Simulation summary

orthorhombic rubidium lithium bromide RbLiBr2 (Immm, #71), +0.75% uniaxial strain parallel to [100]; hybrid DFT (HSE06); calculated band gap 5.4 eV
monoclinic copper cadmium indium sulfide CuCdInS3 (Cm, #8); DFT (PBEsol); calculated band gap 0.0 eV
monoclinic yttrium hafnium zirconium antimonide Y4HfZr3Sb4 (C2/m, #12); DFT (PBEsol); volume 24 Å³ per atom
D019 Fe3Sn (P63/mmc), +2.4% biaxial strain in the (0001) plane, other dimensions held; DFT (PBEsol); lowest optical phonon at the zone centre (negative if imaginary) 102.8 cm⁻¹
tetragonal magnesium cadmium zinc selenide Mg2CdZnSe4 (I-42m, #121); r2SCAN+D3(BJ); volume 26 Å³ per atom
monoclinic thallium titanium bromide Tl2TiBr6 (C2/m, #12), in the Tl2ZrBr6 lattice; hybrid DFT (HSE06); mean distance to the nearest neighbour 2.714 Å; mean distance from the Ti site to its 6 nearest neighbours 2.512 Å
tetragonal vanadium gallium germanide V4GaGe (P4/mmm, #123); DFT-LDA; density of states within about 0.2 eV of the Fermi level 0.794 states/eV per atom
WS3 (P4/nmm); r2SCAN+rVV10; volume 29 Å³ per atom
trigonal Cd3S2Te (P3m1, #156); optB88-vdW+U; volume 29 Å³ per atom
tetragonal yttrium scandium indium oxide Y2ScInO (P4/mmm, #123); DFT (r2SCAN); formation energy -1.6 eV per atom
Ge3Si (Pmma); GFN1-xTB (tight binding) (remark: without LO-TO splitting); highest zone-center phonon 323 cm⁻¹
trigonal magnesium lanthanum nickel phosphide MgLaNi2P2 (P-3m1, #164), -0.5% isotropic strain within the (11-20) plane; hybrid DFT (HSE06) (remark: without LO-TO splitting); highest zone-center phonon 328 cm⁻¹
tetragonal Zn-Ag compound ZnAg (P4/nmm, #129); DFT (r2SCAN); density 9.215 g/cm³; mean distance to the nearest neighbour 2.689 Å; lattice constant a 2.941 Å; lattice constant c 7.221 Å; mean distance from the Zn site to its 12 nearest neighbours 2.773 Å
tetragonal copper indium aluminum selenide CuIn4AlSe8 (P-42m, #111); DFT (r2SCAN); calculated band gap 0.6 eV
Na2ScBiS4 (P2/m); AK13; mean electronic relative permittivity 5.537; long-wavelength refractive index (mean over directions) 2.353
Sr5Se4Te (I4/m); hybrid DFT (HSE06); calculated smallest direct gap 3.260 eV; hole mass (harmonic mean over directions) 0.428 m_e; shear modulus (Hill average) 27.13 GPa; Young's modulus (Hill average) 66.78 GPa; elastic constant C11 87.78 GPa; elastic constant C12 21.97 GPa
In2HfBr6 (C2/m); DFT (r2SCAN); density 4.945 g/cm³; mean distance to the nearest neighbour 2.776 Å; lattice constant a 12.84 Å; lattice constant b 7.454 Å; lattice constant c 7.716 Å; β of the conventional cell 126.2 °
1T-PdSe2 (P-3m1), -1% uniaxial strain along [0001]; OFR2; volume 20 Å³ per atom; vs expt.: unstrained PdSe2 (Pbca): volume = 21.20 Å³/atom (diffraction)
HfTaO4 (I41md), on the lattice of HfVO4; DFT-LDA; density of states within about 0.4 eV of the Fermi level 0.431 states/eV per atom
GaCl (Cmcm); PET-OMat-S+D3(BJ) (machine-learned potential) (remark: doubtful: it relaxed to a cell whose proportions differ from the given one's by over 8%); volume 26 Å³ per atom
rhombohedral Ga5P3As2 (R3m, #160); r2SCAN+rVV10 (remark: doubtful: it includes the strain energy of another functional's geometry); formation energy -0.5 eV per atom
ScNi2In (Fm-3m); hybrid DFT (HSE06) (remark: without LO-TO splitting); highest zone-center phonon 240 cm⁻¹
CaSnSe2 (R-3m); r2SCAN0; calculated band gap 2.2 eV
orthorhombic barium strontium oxide Ba2SrO3 (Immm, #71); DFT (PBEsol); shear modulus (Hill average) 42.34 GPa; Young's modulus (Hill average) 108.2 GPa; Poisson's ratio (Hill average) 0.278; longitudinal speed of sound in a polycrystal 4.850 km/s; transverse speed of sound in a polycrystal 2.689 km/s